Computed values

Q: What does DFT-r2SCAN give for BaTh10MgP12 (space group P63/mmc)?
A: The magnetic moment is 0.0 μB per atom.

Q: What does DFT-r2SCAN give for Sr2Bi2O2S3 (space group C2/m)?
A: The shear modulus is 25 GPa and the Young's modulus is 63 GPa.

Task: estimate the DFT-r2SCAN result for a (210)-oriented FeCo2Si3 surface (space group P212121).
Answer: work function 5.0 eV

Q: What does DFT-r2SCAN give for ZnAlON (space group P3m1)?
A: The volume is 11 Å³ per atom.

Q: What does r2SCAN+rVV10 give for Hf4Te9 (space group R-3m)?
A: The density is 7.69 g/cm³, the energy above competing phases is 71 meV/atom, the cohesive energy is 4.63 eV/atom and the states at Fermi level is 0.29 per eV per atom.

Q: What does DFT-r2SCAN give for a (021)-oriented Pr3AsO6 surface (space group Cmc21) (remark: may be polar)?
A: The surface energy is 0.9 J/m².

In the lab, NiTeO3 (Pnma) shows an ordered moment of 1.88 μB (for Ni, along b, 2.5 K, neutron powder diffraction).
Q: What does r2SCAN+U give for NiTeO3 (space group Pnma)?
A: The largest atomic moment is 1.70 μB, the magnetisation is 0.00 T and the lead of parallel spins over the best other order is -24 meV per magnetic atom.

Q: What does DFT-r2SCAN give for TaMnGa6 (space group P4/mmm)?
A: The bulk modulus is 105 GPa.

Task: estimate the r2SCAN+rVV10 result for CsAgSiTe3 (space group C2/m).
Answer: magnetic moment 0.0 μB per atom

Q: What does r2SCAN+rVV10 give for NbTe2Se2 (space group C2/c)?
A: The volume is 28 Å³ per atom.

Q: What does DD-r2SCANH with spin-orbit coupling give for GeSi2O6 (space group C2)?
A: The theoretical band gap is 9.0 eV.

Task: estimate the DFT-r2SCAN result for YRu2Si2 (space group I4/mmm).
Answer: formation energy -1.0 eV per atom

Q: What does DFT-r2SCAN give for Mo9Se11 (space group P63/m)?
A: The bulk modulus is 36 GPa.

Task: estimate the the study of adsorption in BEEF-vdW (on RPBE's structures) result for a (01-12)-oriented TiTa2C3 surface (space group P-3m1) (slab: large).
Answer: spread of the adsorption energy of H over BEEF-vdW's ensemble 0.11 eV, spread of the adsorption energy of N over BEEF-vdW's ensemble 0.14 eV and spread of the adsorption energy of H less that of N over BEEF-vdW's ensemble 0.06 eV

Task: estimate the DFT-HSE06 result for Ge17Se2 (space group P21/m).
Answer: theoretical least direct gap 0.82 eV

Task: estimate the a learned potential, on slabs that it relaxed and DFT didn't result for Cu3VO4 (space group I-42m).
Answer: mean surface energy of the equilibrium shape, from slabs that a learned potential relaxed and DFT didn't 0.52 J/m², share of the equilibrium shape on its main form of face, from slabs that a learned potential relaxed and DFT didn't 74 %, flatness of the equilibrium shape, from slabs that a learned potential relaxed and DFT didn't 1.03, elongation of the equilibrium shape, from slabs that a learned potential relaxed and DFT didn't 1 and sphericity of the equilibrium shape, from slabs that a learned potential relaxed and DFT didn't 0.91

Q: What does DFT-HSE06 give for ZnSnTeO6 (space group Pbcn)?
A: The theoretical least direct gap is 2.35 eV and the density is 6.66 g/cm³.

Q: What does DFT-r2SCAN give for Al6TeO12 (space group R-3)?
A: The formation energy is -2.7 eV per atom.

Task: estimate the RPBE result for the (010) surface of NiCu3 (space group Cmmm) (no spin).
Answer: surface energy 1.2 J/m²

Task: estimate the DFT-r2SCAN result for LiSr3Ca2YMg11N12 (space group Cm).
Answer: theoretical band gap 2.5 eV

Q: What does r2SCAN+U give for K2CoTe3O12 (space group R-3m)?
A: The density is 4.81 g/cm³ and the energy above competing phases is -5 meV/atom.

Task: estimate the DFT-r2SCAN result for Na3SrTa4O12 (space group Im-3).
Answer: shear modulus 109 GPa and Young's modulus 263 GPa

Task: estimate the DFT-r2SCAN result for CsGdIr4Si4 (space group P4/mmm).
Answer: formation energy -0.8 eV per atom

Task: estimate the DFT-r2SCAN result for Fe2RhB2 (space group Cmmm).
Answer: formation energy -0.2 eV per atom

Task: estimate the DFT (LDA) result for LiYAu4 (space group F-43m).
Answer: volume 19 Å³ per atom

Task: estimate the HSE06+D3 result for LuGeSe3 (space group R-3).
Answer: theoretical least direct gap 2.09 eV, theoretical band gap with spin-orbit coupling 1.90 eV, density 6.42 g/cm³ and energy above competing phases 13 meV/atom

Q: What does r2SCAN+rVV10 give for ZnIn4Al2SiP8 (space group P2)?
A: The volume is 22 Å³ per atom.

Q: What does r2SCAN+D4 give for Bi10Se3 (space group R-3m)?
A: The density is 8.84 g/cm³, the energy above competing phases is 14 meV/atom and the states at Fermi level is 0.09 per eV per atom.

Q: What does DFT-r2SCAN give for CuAlHf2N4 (space group P3m1)?
A: The bulk modulus is 206 GPa.

Q: What does DFT-r2SCAN give for Pd2PtB (space group Pnma)?
A: The density is 13.52 g/cm³, the energy above competing phases is -1 meV/atom, the cohesive energy is 5.28 eV/atom and the states at Fermi level is 0.35 per eV per atom.

Task: estimate the DFT-r2SCAN result for NiAuSn2 (space group P-3m1).
Answer: density 10.48 g/cm³, energy above competing phases -27 meV/atom, cohesive energy 3.85 eV/atom and states at Fermi level 0.47 per eV per atom

Q: What does DFT-HSE06 give for MgIn14RuO24 (space group C2)?
A: The theoretical least direct gap is 1.83 eV.